Computed values

When monoclinic Mn2O(PO4) (space group C2/c) is calculated with r2SCAN+U, the calculated Eg^dir is 0.90 eV.

When tetragonal KBrF4 (space group P4/mmm) is calculated with PBE0, the cell volume per atom is 19.9 Å3/atom. As measured, KBrF4 (I4/mcm) has a volume of 17.61 Å³/atom (diffraction).

When tetragonal Si2H2S3 (space group P-421c) is calculated with r2SCAN+D4, the ρ is 1.97 g/cc and the decomposition energy ΔEd (compound minus competing phases) is -19 meV atom⁻¹.

When YBr (space group P21/m) is calculated with r2SCAN+rVV10, the cell volume per atom is 28.9 Å3/atom.

We ran r2SCAN+U on Cs2NaCeF6 elpasolite and found that its cell volume per atom is 19.5 Å3/atom.

When monoclinic KNaAg2(CO3)2 (space group Cm) (gap: HSE06, wavelength: 589, thickness: 500) is calculated with r2SCAN with independent particles and HSE06's gap, at 589 nm, the RI at 589 nm is 1.88 and the optical birefringence at 589 nm is 0.324.

When Li9Sn2Si (space group P-3m1) is calculated with r²SCAN, the ρ is 2.70 g/cc, the decomposition energy ΔEd (compound minus competing phases) is 10 meV atom⁻¹, the atomization energy per atom is 2.49 eV/atom and the density of states at the Fermi level is 0.22 per eV per atom.

We ran r²SCAN on rhombohedral NiMnS2 (space group R-3m) and found that its heat of formation is -0.58 eV/atom.